| Crystal | Space group | Theory | Remark | Result | observed |
|---|---|---|---|---|---|
| hexagonal BCl3O3Y2 | #189 | r2SCANh | - | mean atomic volume 15 Å^3/atom | - |
| triclinic Ga2NiSe4 | #1 | r2SCAN | - | mass per unit volume 5.13 g/cm^3; cohesive energy of the solid 3.49 eV/atom | - |
| LiCoMnO4 | P4122 | r2SCAN+U | the magnetic order is undecided | maximum local magnetic moment 2.65 μ_B; μ_0M_s 0.54 T; E(lowest non-FM order) − E(FM) 0.0 meV per magnetic atom | - |
| monoclinic Bi2Cl3O3Y | #11 | r2SCAN+rVV10 | - | ΔE_f -2.2 eV/atom | - |
| hexagonal AsNaSr | #194 | r2SCAN | - | mean atomic volume 27 Å^3/atom | AsNaSr (P-62m): volume 27.04 Å³/atom (diffraction) |
| monoclinic AlN2NaZn | #10 | r2SCANh | - | computed minimum direct band gap 2.63 eV; mass per unit volume 4.05 g/cm^3; decomposition energy ΔE_d (compound minus competing phases) -13 meV/atom | - |
| BaLu2S4 | Pnma | r2SCANh | - | total magnetic moment per atom 0.0 Bohr magnetons per atom | - |
| rhombohedral Al2CaSe4 | #166 | DD-r2SCANH with spin-orbit coupling | - | computed energy gap 2.3 eV | - |
| triclinic AgF7Pb | #2 | HSE06 | - | total magnetic moment per atom 0.0 Bohr magnetons per atom | - |
| BaAgSi | P63/mmc | r2SCAN | - | shear elastic modulus 22 GPa; Young modulus 57 GPa | - |
| TiS3 | P21/m | HSE06 | - | computed minimum direct band gap 1.05 eV; mass per unit volume 2.99 g/cm^3; decomposition energy ΔE_d (compound minus competing phases) 1 meV/atom | band gap 1.3 eV, density 3.22 g/cm³ (pycnometry) |
| trigonal CoCuHf2Sn2 | #156 | r2SCAN | - | compression modulus 127 GPa | - |